{"formula": "Rh2AgSn", "sg": "#225", "xc": "PET-MAD-S 1.6 (machine-learned potential)", "Hill shear modulus [GPa]": 38.07, "VRH-averaged elastic modulus E [GPa]": 104.7, "elastic stiffness c11 [GPa]": 160.8, "elastic stiffness c12 [GPa]": 130.1, "elastic stiffness c44 [GPa]": 68.75, "isotropic Poisson ratio (VRH)": 0.376}
{"formula": "ZrSnO4", "sg": "#119", "xc": "DFT-PBEsol", "volume [Å^3/atom]": 14}
{"formula": "GaVO4", "sg": "#13", "xc": "OFR2", "formation energy from the elements [eV per atom]": -2.2}
{"formula": "BiSBr", "sg": "#11", "case": "+1.6% equibiaxial strain in (100), other strain components zero", "xc": "r2SCAN+D3(BJ)", "remark": "without LO-TO splitting", "highest-frequency Γ mode without LO–TO splitting [cm^-1]": 272, "experimental value": "unstrained BiSBr (Pnma): highest zone-centre phonon = 286.7 cm⁻¹ (Raman spectroscopy)"}